DFT (PBEsol) predicts that Pd5Zn3 (Cmmm) (-3% biaxial strain in the (010) plane) has a V/N of 13.6 Å³ per atom.
GFN1-xTB (tight binding) gives AsB3N2 (R32, No. 155) (-0.75% biaxial strain in the (0001) plane) (remark: doubtful: it relaxed to a cell whose proportions differ from the given one's by over 8%) a V/N of 11.9 Å³ per atom.
DFT (PBEsol) gives ScCo2Sn (P4/mmm) (P4/mmm order with 67% unlike pairs) a V/N of 14.4 Å³ per atom. As measured, ScCo2Sn (Fm-3m) has a volume of 14.81 Å³/atom (diffraction).
DFT (PBEsol) predicts that Nb5MoCo4 intermetallic (P4/mmm, No. 123) has a V/N of 14.3 Å³ per atom.
PET-OMat-S (machine-learned potential) gives Al2CuIr2MnZr2 (P-4m2, No. 115) (P-4m2 order with 67% unlike pairs) a V/N of 15.5 Å³ per atom.
DFT (r2SCAN) gives Cl2HgPb2S2 (C2/m, No. 12) (+1% biaxial strain in the (001) plane) a V/N of 30.1 Å³ per atom.
DFT (r2SCAN) gives A15 CoV3 (+1% biaxial strain in the (110) plane) a V/N of 12.4 Å³ per atom.
SevenNet-l3i5+D3(BJ) (machine-learned potential) predicts that CsInSe2 (C2/c) has a V/N of 36.8 Å³ per atom.
rev-vdW-DF2 predicts that ordered Ge0.75Si0.25C (P-6m2, No. 187) has a V/N of 15.2 Å³ per atom.
DFT (PBEsol) gives Cu2PbSnSeTe3 (Ama2) a V/N of 29.9 Å³ per atom.
vdW-DF3-opt1 predicts that Ca6FNSiSn (F-43m, No. 216) has a V/N of 21.8 Å³ per atom.
TPSS predicts that Nb3Sb (Pm-3n) has a V/N of 18.5 Å³ per atom. In experiments on it, the volume is 18.24 Å³/atom (diffraction).
LDA+U gives Na2NiO3 (C2/m) a V/N of 9.7 Å³ per atom.
DFT (r2SCAN) predicts that W2Co2NiRh intermetallic (C2, No. 5) (-1.6% biaxial strain in the (001) plane) has a V/N of 12.4 Å³ per atom.
SevenNet-l3i5 (machine-learned potential) gives Ir2Ag3 intermetallic (R-3m, No. 166) a V/N of 16.5 Å³ per atom.
DFT (r2SCAN) predicts that NbSTe (Imma, No. 74) has a V/N of 23.2 Å³ per atom.
rev-vdW-DF2 predicts that ordered W0.5Mo0.5Se0.25Te1.75 (Cm, No. 8) (-1% biaxial strain in the (100) plane) has a V/N of 24.5 Å³ per atom.
HSE06+D3(BJ) predicts that C12H4I4O2S4 (P-1, No. 2) (at 3 GPa) has a V/N of 14.4 Å³ per atom. Experimentally, C12H4I4O2S4 (P-1) at ambient pressure has a volume of 17.76 Å³/atom (300 K, diffraction).
PET-OMAD-S (machine-learned potential) predicts that PSb3Ti (Pm, No. 6) (+3% uniaxial strain along [010]) has a V/N of 23.5 Å³ per atom.
r2SCAN+SOC predicts that Pt2Tl3 intermetallic (P-3m1, No. 164) has a V/N of 22.1 Å³ per atom.
DFT (PBEsol) gives Ba2SnTiO6 (P4/mmm) (started as P4/mmm) a V/N of 13.3 Å³ per atom.
optB88-vdW predicts that CSe2 (P42/mnm, No. 136) has a V/N of 30.5 Å³ per atom.
DFT (r2SCAN) gives magnesium rhodium copper oxide (Mg2RhCuO6) (R3, No. 146) (+2% uniaxial strain along [11-20]) a V/N of 10.0 Å³ per atom.
DFT (r2SCAN) predicts that Ag8Pb (I4/mmm) has a V/N of 18.5 Å³ per atom.
SevenNet-l3i5 (machine-learned potential) gives Au2Mg (P63/mmc) a V/N of 18.0 Å³ per atom.
DFT (r2SCAN) predicts that CaZn3In intermetallic (I4mm, No. 107) (+2% biaxial strain in the (100) plane) has a V/N of 21.1 Å³ per atom.
hybrid DFT (HSE06) predicts that Ta2Al (I4/mmm) has a V/N of 17.3 Å³ per atom.
DFT (PBEsol) gives Pd8Sn3 intermetallic (C2/m, No. 12) a V/N of 15.9 Å³ per atom.
rev-vdW-DF2 gives ordered TiTaSe3.5Te0.5 (Pm, No. 6) a V/N of 22.4 Å³ per atom.
DFT (r2SCAN) predicts that Cr2ZnC (R-3m) has a V/N of 10.9 Å³ per atom.
DFT (PBEsol) predicts that Ti6NbAl5 intermetallic (P2/m, No. 10) (at 16 GPa) has a V/N of 14.4 Å³ per atom.
DFT (PBEsol) predicts that tantalum hafnium oxide (Ta3HfO8) (P2/c, No. 13) has a V/N of 10.2 Å³ per atom.